CaB₃O₅(OH) (space group Pna2₁), (010) face, top layer OH, then O, from the bulk band edges
functional: HSE
ionization potential: 8.21 eV

Sr5As4 (space group Cmce), (001) surface, ending in 2 Sr over As, from the bulk band edges
functional: HSE
ionization potential: 2.54 eV

Rb2AgNbS4 (space group Fddd), (010) surface, ending in 2 S over Rb2AgNb, from the bulk band edges
functional: HSE
ionization potential: 6.02 eV

Ba₄Zr₃O₁₀ (space group I4/mmm), (001) face, top layer O, then Ba, from the bulk band edges
functional: HSE
ionization potential: 4.72 eV

BaCaSn (space group Pnma), (101) face, top layer BaSn, then Ba, from the bulk band edges
functional: r²SCAN
ionization potential: 2.70 eV

cobalt chromate (space group Cmcm), (110) face, top layer O, then Cr and 2 O, from the bulk band edges
functional: r2SCAN+U
ionization potential: 8.61 eV

Zn₂SiO₅ (space group Imm2), (010) face, top layer 2 O, then 2 Zn, from the bulk band edges
functional: r²SCAN
ionization potential: 7.25 eV

InSe₂ (space group C2/m), (11-2) face, top layer 2 Se, then In, from the bulk band edges
functional: HSE
ionization potential: 5.98 eV

Ba₂Ca(HPO₄)₂(H₂PO₄)₂ (space group P2₁/c), (010) face, top layer H, then O, O, PO and H, from the bulk band edges
functional: r²SCAN
ionization potential: 7.36 eV

MgBeTe2 (space group I-42d), (101) surface, ending in half a plane of Te over Mg, from the bulk band edges
functional: r2SCAN+rVV10
ionization potential: 5.74 eV

inverse spinel nickel aluminate (space group P4₁22), (001) face, top layer half a layer of Al, then NiAlO₄, from the bulk band edges
functional: r2SCAN+U
ionization potential: 6.35 eV

Cs₃AsSe₄ (space group Pnma), (001) face, top layer Cs, then Se, 2 Se, As and 2 Cs, from the bulk band edges
functional: HSE
ionization potential: 5.69 eV

Ba3Sb4O (space group P21/c), (011) surface, ending in Sb over Sb and Sb, from the bulk band edges
functional: r2SCAN+rVV10
ionization potential: 3.65 eV

Sc₂Te₅O₁₃ (space group P-1), (021) face, top layer 2 O, then Sc₂Te₃O₇, from the bulk band edges
functional: r2SCAN+rVV10
ionization potential: 6.49 eV

V₃MoO₆ (space group R3), (01-12) face, top layer O, then O and 2 V, from the bulk band edges
functional: r2SCAN+U
ionization potential: 4.20 eV

Ba₂HfTe₂S₂ (space group I4/mmm), (210) face, top layer Ba₂HfTe₂S₂, then Ba₂HfTe₂S₂, from the bulk band edges
functional: HSE
ionization potential: 4.96 eV

ordered CuIn₀.₅Al₀.₅Se₁.₅S₀.₅ (space group P1), (010) face, top layer Se, then In, from the bulk band edges
functional: HSE
ionization potential: 5.80 eV

anti-ReO3 copper nitride, (210) face, top layer Cu₂N, then Cu, from the bulk band edges
functional: r²SCAN
ionization potential: 4.62 eV

vacancy-ordered double perovskite cesium tellurium bromide, (331) face, top layer 2 Br (out of CsBr₃), then CsBr (out of CsBr₃) and Te, from the bulk band edges
functional: r2SCAN+rVV10
ionization potential: 6.38 eV

Ca2B2O5 (space group P212121), (001) surface, ending in O over Ca, from the bulk band edges
functional: r²SCAN
ionization potential: 6.29 eV

post-perovskite calcium stannate, (001) face, top layer O, then Sn, from the bulk band edges
functional: HSE
ionization potential: 8.48 eV
experiment: CaSnO3 (Pnma): ionisation energy = 8.305 eV (film, 12 nm, in situ UPS)

Zn₂MnTa₂O₈ (space group C2/c), (010) face, top layer 2 O, then Zn₂MnO₂ (out of Zn₂MnTa₂O₂), 2 Ta (out of Zn₂MnTa₂O₂) and 4 O, from the bulk band edges
functional: HSE
ionization potential: 6.18 eV

2-manganese tetraphosphide, (010) face, top layer P, then P and Mn, from the bulk band edges
functional: r²SCAN
ionization potential: 5.41 eV

CsDyCdTe3 (space group Cmcm), (011) surface, ending in Cd over Te, from the bulk band edges
functional: HSE
remark: 4f levels left out
ionization potential: 5.03 eV